DFT results

Mo2NbSe2Te4 [P3m1, #156] by BEEF-vdW -> energy of formation -0.4 eV per atom
BiInAu2 [P4/mmm, #123] by GGA-PBEsol -> energy of formation 0.0 eV per atom
In4PAsBiSb [Pm] by PET-MAD-S 1.6 (machine-learned potential) -> energy of formation -0.2 eV per atom
Al3Ni2U [P6/mmm, #191] by MACE-MPA-0 (machine-learned potential) (remark: not the ground state) -> energy of formation -0.4 eV per atom
PtCoSn [C2/m] by GGA-PBEsol -> energy of formation -0.1 eV per atom
MgNb2O6 [P-31m] by GGA-PBEsol -> energy of formation -2.7 eV per atom [lab value: MgNb2O6 (Pbcn): formation enthalpy -2576 kJ/mol (powder, DSC heat of reaction of MgO with Nb2O5)]
K5NaP2 [P3m1, #156] by r2SCAN-L -> energy of formation -0.3 eV per atom
ZnPd2Ag [P4/mmm, #123], P4/mmm symmetry prior to optimization by LDA -> energy of formation -0.4 eV per atom
Cu4MgCaSr2As4 [C2/m, #12] by r²SCAN -> energy of formation -0.8 eV per atom
ZrN2O6F2 [P-3m1, #164] by r2SCAN+D3(BJ) -> energy of formation -1.0 eV per atom
Co7Al2 [P-3m1], spins ferromagnetic by vdW-DF-C09 (remark: doubtful: it includes the strain energy of another functional's geometry) -> energy of formation -0.2 eV per atom
V5S4Se6 [P3m1, #156] by r2SCAN+D3(BJ) -> energy of formation -0.9 eV per atom
TlMg5Ag4 [P4/mmm, #123] by HSE (remark: doubtful: it includes the strain energy of another functional's geometry) -> energy of formation -0.2 eV per atom
BiSnNi2 [P3m1, #156] by SevenNet-l3i5 (machine-learned potential) -> energy of formation -0.1 eV per atom
In5RuSc [P4/mmm, #123] by LAK (remark: doubtful: it includes the strain energy of another functional's geometry) -> energy of formation -0.3 eV per atom
PtPd3Ni4 [I4/mmm] by SevenNet-l3i5 (machine-learned potential) -> energy of formation 0.0 eV per atom
Mo5Mn4Ti [P4/mmm, #123] by r²SCAN (remark: doubtful) -> energy of formation 0.2 eV per atom
As5P3 [P1, #1], P1 site ordering, fraction of unlike pairs = 58% by SOGGA (remark: doubtful: it includes the strain energy of another functional's geometry) -> energy of formation 0.1 eV per atom
Cs2NaFeClF5 [I4mm] by r²SCAN -> energy of formation -2.7 eV per atom
Ga8Se5S3 [P3m1, #156] by r2SCAN+D4 -> energy of formation -0.7 eV per atom
Nb2TiC2 [P4/mbm, #127] by MS-B86bl (remark: doubtful: it includes the strain energy of another functional's geometry) -> energy of formation -0.4 eV per atom
PtCoO2 [R-3m] by TM (remark: doubtful: it includes the strain energy of another functional's geometry) -> energy of formation -1.0 eV per atom
Cr2S3Se [P3m1, #156] by PET-OMat-S+D3(BJ) (machine-learned potential) -> energy of formation -0.7 eV per atom
PbZn3CdO6 [R3m, #160] by GGA-PBEsol -> energy of formation -1.2 eV per atom
FeCu7 [Fm-3m, #225] by MS-PBEl (remark: not the ground state; doubtful: it includes the strain energy of another functional's geometry) -> energy of formation 0.1 eV per atom
Co4VSi5 [P3m1, #156] by RPA@r2SCAN -> energy of formation -0.2 eV per atom
WS3 [P-421m, #113] by GGA-PBEsol -> energy of formation 0.0 eV per atom
CuNi2Ca2 [Immm, #71] by r²SCAN -> energy of formation -0.1 eV per atom
Pt2S2SeTe [P1, #1], P1 site ordering, fraction of unlike pairs = 58% by r2SCAN+rVV10 (remark: doubtful: it includes the strain energy of another functional's geometry) -> energy of formation -0.4 eV per atom
InY3N [Pm-3m, #221] by GGA-PBEsol (remark: doubtful) -> energy of formation -1.1 eV per atom
TiPtGeSi [Pmn21] by HSE (remark: doubtful: it includes the strain energy of another functional's geometry) -> energy of formation -0.5 eV per atom
CoNi4Ru2Al4 [P3m1] by PET-OMat-S (machine-learned potential) -> energy of formation -0.3 eV per atom